Simulation summary

Calculations on SZn (P63mc) ((0001) plane strained biaxially by +1.6%, remaining dimensions unchanged) with r2SCAN yield a calculated min. direct gap of 2.531 eV. When unstrained SZn (zincblende, F-43m) is measured, the band gap is 3.66 eV (300 K, direct).
With PET-OMat-S (machine-learned potential), we obtain for CoV2S2Se2 (Cm) (+1% biaxial strain in the (001) plane, other dimensions held) a strain-induced change in total energy of 1.747 meV/atom and an avg. in-plane stress (+ = tension) of 1.696 GPa.
Calculations on C4HfMoTi2 (C2/m) with r2SCAN yield a unit cell dimension a of 10.34 angstrom, a cell parameter along the b axis of 3.122 angstrom, a cell length c of 5.404 angstrom, a density ρ of 8.092 g/cm^3, a mean nearest-neighbor separation of 2.179 angstrom and a ∠(a, c) of the conventional cell of 100.2 °.
With r2SCAN, we obtain for MnSb2Sr (I-4m2) (under 8 GPa) a V/N of 24.6 Å³ per atom.
With PBE+D3(BJ), we obtain for Al2BrP (Cm) (remark: doubtful) a mean density of states in a window of roughly ±0.4 eV centred on EF of 0.154 states/eV per atom.
With PET-OMat-S (machine-learned potential), we obtain for CrZr4NbN6 (P-3m1) a V/N of 11.3 Å³ per atom.
Calculations on C3N5Ta8 (Pmm2) (46% unlike-species pairs, Pmm2 ordering) with MACE-MPA-0 (machine-learned potential) yield an energy relative to the Pmmm ordering with 58% unlike pairs of -20.26 meV/atom.
Calculations on CdCl2-type Cl2Co ((0001) biaxial strain, ε = -1.5%) with rev-vdW-DF2 yield a maximum spin magnetic moment on a single atom of 2.472 Bohr magnetons, a strain-induced change in total energy of 3.034 meV/atom and an avg. in-plane stress (+ = tension) of -1.430 GPa. Measurements on unstrained Cl2Co (rhombohedral, R-3m) find an ordered moment of 3.1 μB (for Co, neutron diffraction).
With PBE, we obtain for O2Si (P6322) a unit cell dimension a of 5.101 angstrom, a cell length c of 8.629 angstrom, a density ρ of 2.053 g/cm^3, a mean nearest-neighbor separation of 1.620 angstrom and a minimum Si–neighbor distance d_min of 1.615 angstrom. Experiment gives it a = 5.05, c = 8.25 Å (tridymite, hexagonal P6322, high-temperature form, exists 350-465 C). Experiment gives O2Si (amorphous, fused quartz fiber) a density of 2.2 g/cm³.
Calculations on Cd7SSe2Te4 (Cm) with SevenNet-0 (machine-learned potential) (remark: without LO-TO splitting) yield a highest phonon wavenumber at q = 0 (without LO–TO splitting) of 228 cm-1.
With PBE, we obtain for N8Si3Zr3 (R3) (+0.8% strain applied along the [0001] axis) a strain-induced change in total energy of 0.681 meV/atom and a tension-positive uniaxial stress of 2.385 GPa.
With r2SCAN+rVV10, we obtain for HfO6Pb2Zr (I4mm) ((110) biaxial strain, ε = +2%) a calculated min. direct gap of 3.070 eV.
With PBEsol, we obtain for PtSi (Pm-3m) a mean density of states in a window of roughly ±0.2 eV centred on EF of 0.326 states/eV per atom and a total-energy difference E − E_Pnma of 445.1 meV/atom.
With PBE, we obtain for willemite-II Si3N4 (I-43d) (+3% biaxial strain in the (111) plane) a V/N of 10.2 Å³ per atom. Experimentally, unstrained Si3N4 (P63/m) has a volume of 10.42 Å³/atom (diffraction).
With r2SCAN+rVV10, we obtain for ordered Ge0.5Sn0.5O (P4mm) a calculated band gap Eg of 0.68 eV.
With PBE+D3, we obtain for Al3P2Sb (P3m1) a calculated min. direct gap of 0.772 eV.
Calculations on CTi (P63/mmc) with LDA yield an enthalpy of formation of -0.66 eV/atom. Experiment gives CTi (NaCl type, Fm-3m) a formation enthalpy of -185 kJ/mol, or -0.959 eV/atom (298 K).
Calculations on GeO8Zr3 (Pmmm) with r2SCAN yield a unit cell dimension a of 3.174 angstrom, a cell parameter along the b axis of 6.714 angstrom, a cell length c of 6.807 angstrom, a density ρ of 5.429 g/cm^3, a mean nearest-neighbor separation of 2.023 angstrom and a shortest Zr–X distance (X in the first shell) of 2.052 angstrom.
With r2SCAN, we obtain for CaBe2Ge2-type Ni2P2Th an enthalpy of formation of -1.08 eV/atom.
With rev-vdW-DF2, we obtain for cubic perovskite KNbO3 (-0.8% strain applied along the [111] axis) a strain-induced change in total energy of 0.627 meV/atom and a tension-positive uniaxial stress of -1.929 GPa.
Calculations on Sr2TiSnO6 (P4/mmm) with optB88-vdW (remark: doubtful) yield a me* of 0.69 m0.
Calculations on Al4CuPt3 (R3) with PET-OMat-S (machine-learned potential) yield a K0 of 166 GPa.
With optB86b-vdW, we obtain for Te3V2 (R-3) ((0001) biaxial strain, ε = -2%) a net magnetic moment μ of 0.79 μB/atom.
Calculations on BiOSeTl (C2/m) with PBE yield a density ρ of 8.633 g/cm^3, a mean nearest-neighbor separation of 2.671 angstrom, a unit cell dimension a of 15.16 angstrom, a cell parameter along the b axis of 3.850 angstrom, a cell length c of 6.707 angstrom and a ∠(a, c) of the conventional cell of 92.36 °.